Calculated properties

TiWIrAl in F-43m | r2SCAN | elastic stiffness c44: 113.0 GPa | intraband plasma frequency ω$_p$ (isotropic average): 4.872 eV | mean ρ$_0$ × λ over crystal directions: 8.004 10⁻¹⁶ Ω m² | Poisson's ratio (Hill): 0.334 | longitudinal wave speed c$_L$ in a polycrystal: 5.140 km s⁻¹ | polycrystalline transverse sound velocity: 2.569 km s⁻¹
YScInN3 in P3m1 | PET-OMat-S+D3(BJ) (machine-learned potential) | elastic stiffness c44: 86.00 GPa | Poisson's ratio (Hill): 0.259 | longitudinal wave speed c$_L$ in a polycrystal: 7.024 km s⁻¹ | polycrystalline transverse sound velocity: 4.008 km s⁻¹ | Debye temperature Θ$_D$ from the average sound velocity: 567.8 K
CsCl-type BePd | PBE | elastic stiffness c44: 79.41 GPa | intraband plasma frequency ω$_p$ (isotropic average): 7.068 eV | mean ρ$_0$ × λ over crystal directions: 7.784 10⁻¹⁶ Ω m² | Poisson's ratio (Hill): 0.336 | longitudinal wave speed c$_L$ in a polycrystal: 5.563 km s⁻¹ | polycrystalline transverse sound velocity: 2.767 km s⁻¹
chalcopyrite copper gallium telluride | PET-OMAD-S (machine-learned potential) | elastic stiffness c44: 30.92 GPa | Poisson's ratio (Hill): 0.316 | longitudinal wave speed c$_L$ in a polycrystal: 3.724 km s⁻¹ | polycrystalline transverse sound velocity: 1.933 km s⁻¹ | Debye temperature Θ$_D$ from the average sound velocity: 214.9 K; vs experiment: longitudinal speed of sound = 3.98 km/s (roughly, by ultrasonic pulses), transverse speed of sound = 2.12 km/s (by ultrasonic pulses), Debye temperature = 226.2 K (extrapolated to 0 K)
tetragonal Cu$_2$Ga in #139 | PBEsol | elastic stiffness c44: 74.02 GPa
tetragonal ordered Sn$_{0.25}$Si$_{0.75}$ in #115 | PBEsol | elastic stiffness c44: 55.77 GPa | Poisson's ratio (Hill): 0.247 | empirically estimated Vickers hardness: 6.942 GPa | longitudinal wave speed c$_L$ in a polycrystal: 6.144 km s⁻¹ | polycrystalline transverse sound velocity: 3.560 km s⁻¹ | Debye temperature Θ$_D$ from the average sound velocity: 412.3 K
tetragonal HfSSi in #129 | PET-OMAD-S (machine-learned potential) | elastic stiffness c44: 82.44 GPa | Poisson's ratio (Hill): 0.237 | longitudinal wave speed c$_L$ in a polycrystal: 5.564 km s⁻¹ | polycrystalline transverse sound velocity: 3.265 km s⁻¹ | Debye temperature Θ$_D$ from the average sound velocity: 425.9 K
rhombohedral ordered Mg$_{0.5}$Zn$_{0.5}$Se in #160 | PET-OMAD-S (machine-learned potential) | elastic stiffness c44: 15.64 GPa | Poisson's ratio (Hill): 0.338 | longitudinal wave speed c$_L$ in a polycrystal: 4.289 km s⁻¹ | polycrystalline transverse sound velocity: 2.120 km s⁻¹ | Debye temperature Θ$_D$ from the average sound velocity: 244.9 K
tetragonal CNNb$_2$Zr$_2$ in #99 | PET-MAD-S 1.6 (machine-learned potential) | elastic stiffness c44: 81.40 GPa | Poisson's ratio (Hill): 0.282 | longitudinal wave speed c$_L$ in a polycrystal: 6.197 km s⁻¹ | polycrystalline transverse sound velocity: 3.417 km s⁻¹ | Debye temperature Θ$_D$ from the average sound velocity: 457.3 K
trigonal AlPtTi$_2$ in #156 | EAM (force field) (remark: doubtful: it relaxed to a cell whose proportions differ from the given one's by over 8%) | elastic stiffness c44: 25.61 GPa | Poisson's ratio (Hill): 0.371 | longitudinal wave speed c$_L$ in a polycrystal: 4.643 km s⁻¹ | polycrystalline transverse sound velocity: 2.102 km s⁻¹ | Debye temperature Θ$_D$ from the average sound velocity: 276.5 K
zinc-blende CdTe in F-43m | PBEsol | elastic stiffness c44: 19.70 GPa | Poisson's ratio (Hill): 0.349 | longitudinal wave speed c$_L$ in a polycrystal: 3.232 km s⁻¹ | polycrystalline transverse sound velocity: 1.558 km s⁻¹ | Debye temperature Θ$_D$ from the average sound velocity: 160.4 K; vs experiment: C44 = 19.94 GPa (zincblende, 298 K), Poisson's ratio = 0.4, longitudinal speed of sound = 3.35 km/s (zincblende), transverse speed of sound = 1.7 km/s (zincblende, 300 K), Debye temperature = 158 K (from elastic constants, from measured elastic constants)
tetragonal ordered Ge$_{0.75}$Si$_{0.25}$ in #115 | PET-OMAD-S (machine-learned potential) | elastic stiffness c44: 53.03 GPa | Poisson's ratio (Hill): 0.247 | empirically estimated Vickers hardness: 6.450 GPa | longitudinal wave speed c$_L$ in a polycrystal: 5.226 km s⁻¹ | polycrystalline transverse sound velocity: 3.031 km s⁻¹ | Debye temperature Θ$_D$ from the average sound velocity: 357.6 K
fcc aluminum, at 10 GPa | PBE | elastic stiffness c44: 59.60 GPa | Poisson's ratio (Hill): 0.312 | longitudinal wave speed c$_L$ in a polycrystal: 7.967 km s⁻¹ | polycrystalline transverse sound velocity: 4.168 km s⁻¹ | Debye temperature Θ$_D$ from the average sound velocity: 564.2 K; vs experiment: Al (Fm-3m) at ambient pressure: C44 = 28.5 GPa (single crystal, 293 K, ultrasonic), Poisson's ratio = 0.334, longitudinal speed of sound = 6.22 km/s, transverse speed of sound = 3.1 km/s (273 K), Debye temperature = 428 K (compiled low-temperature limit)
trigonal AlN$_2$W in #156 | PET-OMat-S (machine-learned potential) | elastic stiffness c44: 78.30 GPa | Poisson's ratio (Hill): 0.334 | longitudinal wave speed c$_L$ in a polycrystal: 6.315 km s⁻¹ | polycrystalline transverse sound velocity: 3.156 km s⁻¹ | Debye temperature Θ$_D$ from the average sound velocity: 470.7 K
tetragonal Al$_2$GaNP$_2$ in #119 | PET-OMat-S+D3(BJ) (machine-learned potential) | elastic stiffness c44: 75.41 GPa | Poisson's ratio (Hill): 0.258 | empirically estimated Vickers hardness: 9.251 GPa | longitudinal wave speed c$_L$ in a polycrystal: 7.430 km s⁻¹ | polycrystalline transverse sound velocity: 4.245 km s⁻¹ | Debye temperature Θ$_D$ from the average sound velocity: 554.4 K
trigonal BeS$_2$Zn in #156 | PET-MAD-S 1.6 (machine-learned potential) | elastic stiffness c44: 38.82 GPa | Poisson's ratio (Hill): 0.270 | longitudinal wave speed c$_L$ in a polycrystal: 6.524 km s⁻¹ | polycrystalline transverse sound velocity: 3.661 km s⁻¹ | Debye temperature Θ$_D$ from the average sound velocity: 471.7 K
InAl2P2As in P3m1 | GFN1-xTB (tight binding) | elastic stiffness c44: 26.29 GPa | Poisson's ratio (Hill): 0.317 | empirically estimated Vickers hardness: 4.249 GPa | longitudinal wave speed c$_L$ in a polycrystal: 5.339 km s⁻¹ | polycrystalline transverse sound velocity: 2.762 km s⁻¹ | Debye temperature Θ$_D$ from the average sound velocity: 324.0 K
MgB2SnO6 in R-3 | PET-OMAD-S (machine-learned potential) | elastic stiffness c44: 68.02 GPa | Poisson's ratio (Hill): 0.250 | longitudinal wave speed c$_L$ in a polycrystal: 7.633 km s⁻¹ | polycrystalline transverse sound velocity: 4.405 km s⁻¹ | Debye temperature Θ$_D$ from the average sound velocity: 684.6 K
rock-salt niobium carbide | LDA | elastic stiffness c44: 185.7 GPa | Poisson's ratio (Hill): 0.221 | longitudinal wave speed c$_L$ in a polycrystal: 8.922 km s⁻¹ | polycrystalline transverse sound velocity: 5.339 km s⁻¹ | Debye temperature Θ$_D$ from the average sound velocity: 794.9 K; vs experiment: C44 = 150 GPa (rock salt, single crystal), Poisson's ratio = 0.22 (298 K), Debye temperature = 761 K (calorimetric, per gram-atom of alloy, low-temperature heat capacity)
LiAsCl6 in R-3 | PET-MAD-S 1.6+D3(BJ) (machine-learned potential) | elastic stiffness c44: 11.31 GPa | Poisson's ratio (Hill): 0.246 | longitudinal wave speed c$_L$ in a polycrystal: 3.795 km s⁻¹ | polycrystalline transverse sound velocity: 2.201 km s⁻¹ | Debye temperature Θ$_D$ from the average sound velocity: 260.8 K
CdHgTe2 in P3m1 | PBEsol | elastic stiffness c44: 11.08 GPa | Poisson's ratio (Hill): 0.356 | longitudinal wave speed c$_L$ in a polycrystal: 2.951 km s⁻¹ | polycrystalline transverse sound velocity: 1.396 km s⁻¹ | Debye temperature Θ$_D$ from the average sound velocity: 143.5 K
trigonal ordered Si$_{0.5}$Ge$_{0.5}$ in #164, +1% biaxial strain in the (0001) plane | PBEsol | elastic stiffness c44: 42.37 GPa | energy relative to the unstrained structure: 2.446 meV per atom | mean biaxial stress (tension positive): 1.838 GPa | Poisson's ratio (Hill): 0.220 | longitudinal wave speed c$_L$ in a polycrystal: 6.109 km s⁻¹ | polycrystalline transverse sound velocity: 3.662 km s⁻¹
tetragonal C$_2$HfTa in #123 | PET-MAD-S 1.6 (machine-learned potential) | elastic stiffness c44: 118.9 GPa | Poisson's ratio (Hill): 0.230 | longitudinal wave speed c$_L$ in a polycrystal: 5.766 km s⁻¹ | polycrystalline transverse sound velocity: 3.414 km s⁻¹ | Debye temperature Θ$_D$ from the average sound velocity: 495.9 K
trigonal Mg$_3$Bi$_2$ (magnesium bismuthide) in #164, on the lattice of Mg3Sb2 | PET-OMAD-S (machine-learned potential) | elastic stiffness c44: 23.65 GPa | Poisson's ratio (Hill): 0.332 | longitudinal wave speed c$_L$ in a polycrystal: 3.550 km s⁻¹ | polycrystalline transverse sound velocity: 1.780 km s⁻¹ | Debye temperature Θ$_D$ from the average sound velocity: 201.4 K; vs experiment: unstrained Mg3Bi2 (P-3m1): longitudinal speed of sound = 3.12 km/s (polycrystal, resonant ultrasound spectroscopy), transverse speed of sound = 1.52 km/s, Debye temperature = 175 K (single crystal, calorimetric, T^3 term of low-temperature heat capacity)